First-principles data

VPt in P4/mmm, -1% biaxial strain in the (001) plane by hybrid DFT (HSE06) → density of states within about 0.2 eV of the Fermi level 0.408 states/eV per atom, mean Fermi velocity 7.227 10⁵ m/s, energy relative to the unstrained cell 4.526 meV/atom, mean in-plane stress, positive in tension -5.888 GPa
rhombohedral ScZnAlO4 in #160, -3.6% [0001] uniaxial strain by PBE0 → calculated band gap 5.91 eV
tetragonal Cs2TiBr5I in #107 by DFT (r2SCAN) → lowest optical phonon at the zone centre (negative if imaginary) 30.60 cm⁻¹, mean electronic relative permittivity 3.743, long-wavelength refractive index (mean over directions) 1.935
tetragonal K2MoF5 in #123 by TPSS (remark: not the ground state) → net moment 0.38 μB/atom
monoclinic LuAlNb2O8 in #8 by DFT-PBEsol → bulk modulus 159 GPa
tetragonal GeO2 in #119 by hybrid DFT (HSE06) → calculated band gap 5.77 eV; vs lab value: GeO2 (amorphous): optical gap 5.63 eV
monoclinic Y5Sc3O4 in #5 by hybrid DFT (HSE06) → energy of formation -1.95 eV/atom
zinc-blende CdSe in F-43m, +3% biaxial strain in the (111) plane, other dimensions held by DFT (LDA) → calculated smallest direct gap 0.233 eV; vs lab value: unstrained CdSe (sphalerite, F-43m): band gap 1.7 eV (300 K, direct)
cubic Ta2MoIr in #225, at the lattice parameters of Ta2NbIr by hybrid DFT (HSE06) (remark: without LO-TO splitting) → top optical phonon 233 cm-1
α-quartz SiO2 in #152 by DFT-PBEsol → lowest optical phonon at the zone centre (negative if imaginary) 121.8 cm⁻¹
hexagonal Ti4AlGeN2 in #187 by hybrid DFT (HSE06) → density of states within about 0.2 eV of the Fermi level 0.348 states/eV per atom
trigonal LaMnSbO6 in #149 by PET-OMat-S (machine-learned potential) → volume 13.6 Å³/atom
monoclinic YBS3 in #12 by DFT (r2SCAN) → calculated smallest direct gap 2.138 eV
tetragonal HgS in #136 by r2SCAN+D3(BJ)-ATM → volume 27.0 Å³/atom; vs lab value: HgS (F-43m): volume 25.05 Å³/atom (diffraction)
tetragonal Cu2VS4 in #111, (001) in-plane biaxial strain of +2.4% by r2SCAN+rVV10 → calculated band gap 0.00 eV
Co2PtNiAlSi in I212121 by PET-OMat-S (machine-learned potential) → shear modulus (Hill average) 37.50 GPa, Young's modulus (Hill average) 104.1 GPa, highest zone-centre vibration of the computed cell 413.3 cm⁻¹, energy of mixing from Co2PtNiSi2 and Co2PtNiAl2 in the P-4m2 structure -11.16 meV/atom, Poisson's ratio (Hill average) 0.388, longitudinal speed of sound in a polycrystal 4.885 km/s
tetragonal TiGeO4 in #119, under biaxial strain of +2% in the (001) plane, other dimensions fixed by DFT-PBEsol → energy relative to the unstrained cell 11.02 meV/atom, mean in-plane stress, positive in tension 8.038 GPa
tetragonal Cu2InAlS4 in #121, -1.5% [001] uniaxial strain by hybrid DFT (HSE06) (remark: without LO-TO splitting) → top optical phonon 453 cm-1
tetragonal Ag5Al in #123, 1.5 GPa by DFT (r2SCAN) → density of states within about 0.2 eV of the Fermi level 0.270 states/eV per atom
tetragonal Mo4CoP in #97 by PET-OMat-S (machine-learned potential) → shear modulus (Hill average) 93.61 GPa, Young's modulus (Hill average) 249.4 GPa, elastic constant C11 356.7 GPa, elastic constant C12 205.1 GPa, elastic constant C13 195.4 GPa, elastic constant C33 324.5 GPa
tetragonal BaGa3Si in #107 by TM → density of states within about 0.4 eV of the Fermi level 0.255 states/eV per atom
tetragonal Ba2Au in #139 by MACE-MPA-0 (machine-learned potential) → volume 42.7 Å³/atom
ScMoN3 in Ama2, +4.5% biaxial strain in the (100) plane by DD-RSH-CAM → calculated smallest direct gap 2.587 eV
ScInAlN3 in P3m1, at 2 GPa by MS-B86bl → volume 10.9 Å³/atom
tetragonal InGa3N4 in #115, [100] axis strained by +2.25%, remaining dimensions unchanged by hybrid DFT (HSE06) → calculated smallest direct gap 1.848 eV; vs lab value: In0.25Ga0.75N (alloy, wurtzite, P63mc): band gap 2.71 eV (film, spectroscopic ellipsometry)
Ti6In2O in P4/mmm by DFT-PBEsol → volume 15.6 Å³/atom
monoclinic In3YSb2Te6 in #8 by DFT (LDA) (remark: doubtful: it includes the strain energy of another functional's geometry) → energy of formation -0.34 eV/atom
Ca4GeSe5 in I4 by PET-OMAD-S (machine-learned potential) → volume 24.8 Å³/atom
rhombohedral Ca2CdWO6 in #146 by PET-OMat-S (machine-learned potential) → volume 13.7 Å³/atom
CsRbNa2S2 in P4mm by SG4 (remark: without LO-TO splitting) → top optical phonon 219 cm-1
orthorhombic Ca2RuIrGaSi in #25 by PET-MAD-S 1.6 (machine-learned potential) → volume 21.0 Å³/atom
monoclinic TaVW2 in #10, at the lattice parameters of TaNbW2 by SG4 → calculated band gap 0.00 eV